Formula, Space group, Theory, Remark, Result, expt.
C15 Pt₂Y, -, DFT (PBE), -, density 13.97 g/cm³; energy above competing phases -3 meV/atom; cohesive energy 6.18 eV/atom; states at Fermi level 0.54 per eV per atom, -
monoclinic AcGa₂Ru, P2₁/m, DFT (r2SCAN), -, volume 22.1 Å³/atom, -
(001)-oriented orthorhombic BGaIn₂Ir₃ surface, Amm2, RPBE, -, adsorption energy of H by RPBE -0.38 eV, -
orthorhombic Al₂Ba₃Ge₂, Immm, r²SCAN+rVV10, -, net moment 0.00 μB/atom, -
hexagonal B₂Rh₃Sr, P6/mmm, DFT (PBE), -, calculated band gap 0.00 eV, -
"phosphorus-doped MoS₂ with a dopant concentration of 10^17.85 cm⁻³, grown at 680 °C and anion share 0.65", -, VASP (PBEsol with hybrid band edges), "in holes, at the solubility limit", log10 of the doping limit per cm³ 15.96, -
tetragonal CaCuN, P4₂/mmc, DFT (r2SCAN), -, volume 15.1 Å³/atom, -
orthorhombic BeCo₂O₄, Pnma, DFT (r2SCAN), -, net moment 0.00 μB/atom, -
hexagonal ClCsO₆Sb₄, P6/mmm, optB86b-vdW, -, volume 23.0 Å³/atom, -
"Si: silicon with 1 O and 2 H added, and 1 Si removed, structure c5d6b1", -, our DFT code (PBEsol), -, energy from the start -1.26 eV, -
double perovskite Ba₂CdO₆Te, -, hybrid DFT (HSE06), -, calculated band gap 2.97 eV, "Ba2CdO6Te (I4/m): band gap = 3.3 eV (powder, diffuse reflectance)"
cubic HNi₃Sc, Pm-3m, DFT (r2SCAN), -, density 7.20 g/cm³; cohesive energy 4.41 eV/atom; states at Fermi level 0.095 per eV per atom, -